rhombohedral Mg₂ZrSnO₆ (magnesium zirconium tin oxide) [R3, No. 146] / rigid-ion Morse (force field) (remark: without LO-TO splitting) / ω_max(Γ) 834 1/cm
hexagonal intermetallic Ca₃PdGa₃Sn₂ [P-62m, No. 189] / PET-MAD-S 1.6 (machine-learned potential) (remark: without LO-TO splitting) / ω_max(Γ) 218 1/cm
monoclinic Y₄SnWS₂ (yttrium tin tungsten sulfide) [P2/m, No. 10] / PET-OMAD-S (machine-learned potential) (remark: without LO-TO splitting) / ω_max(Γ) 315 1/cm
orthorhombic intermetallic Ni₁₀Au₂In₃Bi [Pmmm, No. 47] / MACE-MPA-0 (machine-learned potential) (remark: without LO-TO splitting) / ω_max(Γ) 226 1/cm
orthorhombic intermetallic NbAg₂ [Immm, No. 71] / r2SCAN (remark: without LO-TO splitting) / ω_max(Γ) 174 1/cm
Zr3VC2P2 [P-3m1] / PET-MAD-S 1.6 (machine-learned potential) (remark: without LO-TO splitting) / ω_max(Γ) 538 1/cm
Ga5As4Sb [R-3m] / PET-OMAD-S (machine-learned potential) (remark: without LO-TO splitting) / ω_max(Γ) 158 1/cm
orthorhombic Sc₅BiSe₄ (scandium bismuth selenide) [Immm, No. 71] / PBEsol (remark: without LO-TO splitting) / ω_max(Γ) 291 1/cm
trigonal C₆H₁₀O₃ [P3₂, No. 145], at 6 GPa / rVV10 (remark: without LO-TO splitting) / ω_max(Γ) 3250 1/cm
monoclinic C₆Cl₂N₂S₄ [P2₁/c, No. 14], at 2 GPa / rVV10 (remark: without LO-TO splitting) / ω_max(Γ) 1526 1/cm
tetragonal Li₂RaTiSe₄ (lithium radium titanium selenide) [I-42m, No. 121] / PET-MAD-S 1.6 (machine-learned potential) (remark: without LO-TO splitting) / ω_max(Γ) 324 1/cm
rhombohedral CClN [R3m, No. 160] / LDA (remark: without LO-TO splitting) / ω_max(Γ) 2231 1/cm; vs lab value: CClN (Pmmn): highest zone-centre phonon 2210 cm⁻¹ (polycrystal, 78 K, Raman)
tetragonal intermetallic CoCu₃ [I4/mmm, No. 139] / LDA (remark: without LO-TO splitting) / ω_max(Γ) 288 1/cm
rhombohedral intermetallic Hf₂V₃Mo₂ [R-3m, No. 166] / MACE-MPA-0 (machine-learned potential) (remark: without LO-TO splitting) / ω_max(Γ) 211 1/cm
orthorhombic intermetallic CrFeIr₂ [Pmmm, No. 47] / PBEsol (remark: without LO-TO splitting) / ω_max(Γ) 271 1/cm
monoclinic CuCdF₅ (copper cadmium fluoride) [C2/m, No. 12] / SevenNet-0 (machine-learned potential) (remark: without LO-TO splitting) / ω_max(Γ) 485 1/cm